First-principles data

According to DFT-r2SCAN, MgRh₂Al in Fm-3m has a volume of 13.8 Å³/atom.
When AgAlS2 (P3m1) is measured, the volume is 18.14 Å³/atom (diffraction). At the DFT-PBEsol level, silver thioaluminate in P6₃/mmc shows a volume of 19.3 Å³/atom.
According to r2SCAN+rVV10, V₂MoS₅Te in P3m1 has a volume of 18.9 Å³/atom.
According to SevenNet-l3i5 (machine-learned potential), WAlSeS₃ in Amm2 has a volume of 20.3 Å³/atom.